| compound | symmetry | case | functional | remark | result | experiment |
|---|---|---|---|---|---|---|
| Zr3Si2O10 | I4/mmm | at 1.5 GPa | PET-OMat-S (machine-learned potential) | - | V/N 10 Å^3/atom | - |
| anti-CdCl2-type cesium oxide | - | ε_biax = -1.2% in the (0001) plane | PBEsol | - | V/N 33 Å^3/atom | unstrained Cs2O (R-3m): volume = 33.10 Å³/atom (diffraction) |
| Li2Sn2C3 | R3m | at 6 GPa | PBE+D3 | - | V/N 13 Å^3/atom | - |
| cadmium antimonide | P63mc, No. 186 | - | HSEsol | - | calculated band gap 0.0 eV | CdSb (Pbca): band gap = 0.5 eV |
| fct iron platinum | - | ε_biax = +1.6% in the (001) plane | PBE | - | ε_⊥ (normal to the (001) plane) -1.621 % | - |
| ordered W0.5Mo0.5S2 | - | two-dimensional (2D) nanosheet | GFN1-xTB (tight binding) | - | mean 2D Young's modulus 95.41 N/m | - |
| NaHg2 | Fd-3m, No. 227 | - | PBEsol | - | V/N 25 Å^3/atom | NaHg2 (P6/mmm): volume = 23.58 Å³/atom (diffraction) |
| FeCo2Cu | P4/mmm | - | r2SCAN | - | net magnetization 1.6 μB per atom | - |
| strontium zinc tungstate | P21/c, No. 14 | ε_biax = +0.75% in the (001) plane | WC | - | strain energy 0.901 meV per atom; mean in-plane normal stress in the tension-positive convention 1.550 GPa | - |
| CoNiCuAl | I-4m2 | - | PW91 | - | net magnetization 0.2 μB per atom | - |
| Cr3Fe3GaBi | Pm | - | PBEsol | - | minimum distance from Fe to its nearest neighbors 2.342 angstrom; longest Fe–neighbour distance in the first coordination sphere 3.027 angstrom | - |
| Co3GaN | Pm-3m | - | LAK | - | net magnetization 0.8 μB per atom | - |
| LaNiIn3 | Pm-3m, No. 221 | - | PBE | - | V/N 23 Å^3/atom | - |
| AuInCr4S8 | F-43m, No. 216 | ↑↓↑↓ spin stacking of (001) planes | PBEsol | - | V/N 18 Å^3/atom | - |
| AuCdPb8 | C222 | - | PET-OMAD-S (machine-learned potential) | - | V/N 29 Å^3/atom | - |
| ordered Sn0.5Ge0.5S0.5Se0.5 | - | two-dimensional (2D) nanosheet, +2% in-plane biaxial strain | LAK | doubtful | conduction band minimum below the vacuum level 3.4 eV | - |
| CuAlGeSe4 | I-4, No. 82 | ε_biax = +2% in the (100) plane | PBEsol | - | lattice parameter c 10.86 angstrom; calculated density 4.906 g/cm3; mean nearest-neighbour distance 2.410 angstrom; minimum distance from Ge to its nearest neighbors 2.404 angstrom; longest Ge–neighbour distance in the first coordination sphere 2.410 angstrom; ε_⊥ (normal to the (100) plane) -1.999 % | unstrained CuAlGeSe4 (I-4): a = 5.565, c = 10.682 Å (295 K, powder X-ray diffraction); unstrained CuAlGeSe4 (tetragonal): density = 4.76 g/cm³ (calculated from lattice parameters, X-ray) |
| CsCl-type TiZn | - | - | BLYP | - | V/N 16 Å^3/atom | - |
| Sr2HfSnS6 | P-3m1, No. 164 | at a pressure of 4.5 GPa | PBEsol | - | lattice constant a 6.541 angstrom; lattice parameter c 5.861 angstrom; calculated density 5.083 g/cm3; mean nearest-neighbour distance 2.636 angstrom; mean Hf-site bond distance (CN = 6) 2.512 angstrom | - |
| ordered W0.25Mo0.75S1.5Se0.5 | P-6m2, No. 187 | ε_[11-20] = +2.25%, uniaxial | PBE+D3(BJ) | - | V/N 18 Å^3/atom | - |
| ordered CuGa0.5Al0.5O2 | P2/m, No. 10 | - | HSE03 | - | calculated band gap 2.7 eV | CuGa0.5Al0.5O2 (alloy, R-3m): band gap = 2.84 eV (optical absorption) |
| cubic perovskite barium titanate | - | - | GW (G0W0 from PBE) | - | calculated band gap 2.9 eV | band gap = 3.41 eV (thermal gap from high-temperature equilibrium conductivity (above 600 C), conductivity minimum vs PO2) |
| NiAs-type SnCu | P63/mmc, No. 194 | - | r2SCAN | - | lowest Γ-point phonon frequency excluding acoustic modes (imaginary reported as negative) 109.1 cm-1 | - |
| ordered MnSe0.5Te0.5 | Cm, No. 8 | ε_biax = +2% in the (010) plane | AM05 | - | maximum local spin moment 4.330 μB | - |
| K2NiO2 | I4/mmm, No. 139 | ε_biax = -2.4% in the (001) plane | PBEsol | - | maximum local spin moment 1.202 μB; strain energy 4.700 meV per atom; mean in-plane normal stress in the tension-positive convention -1.535 GPa | - |
| ordered In0.25Ga0.25Al0.5Sb | Pmm2, No. 25 | - | PBE | doubtful: it includes the strain energy of another functional's geometry | heat of formation -0.1 eV atom⁻¹ | - |
| Na2LiAg2F5 | Imm2 | at 12 GPa | HSE06@PBE | - | calculated minimum direct band gap 3.385 eV | - |
| ordered CoGe0.625Si0.375 | R3, No. 146 | at a pressure of 6 GPa | PBE | - | lattice constant a 6.368 angstrom; lattice parameter c 15.70 angstrom; calculated density 8.302 g/cm3; mean nearest-neighbour distance 2.329 angstrom; minimum distance from Co to its nearest neighbors 2.307 angstrom; longest Co–neighbour distance in the first coordination sphere 2.862 angstrom | - |
| tin nitride | P31c, No. 159 | ε_[1-100] = -1.2%, uniaxial | PBEsol | - | lattice constant a 9.034 angstrom; lattice parameter c 6.612 angstrom; calculated density 5.809 g/cm3; mean nearest-neighbour distance 2.028 angstrom; minimum distance from Sn to its nearest neighbors 2.021 angstrom; longest Sn–neighbour distance in the first coordination sphere 2.061 angstrom | unstrained Sn3N4 (γ, spinel, Fd-3m): density = 7.42 g/cm³ |
| WCu5 | P6322, No. 182 | - | PBE | - | density of states N(E) averaged over approximately E_F ± 0.4 eV 0.692 states/eV per atom | - |
| RhPtO4 | Pmmm | +2.4% biaxial strain in the (001) plane | SevenNet-0 (machine-learned potential) | - | strain energy 20.45 meV per atom; mean in-plane normal stress in the tension-positive convention 11.91 GPa | - |
| 1T-hafnium disulfide | - | - | LDA | - | average high-frequency dielectric constant 9.720; orientationally averaged refractive index in the long-wavelength limit 3.118 | electronic permittivity = 6.2 (in the basal plane), refractive index = 2.49 |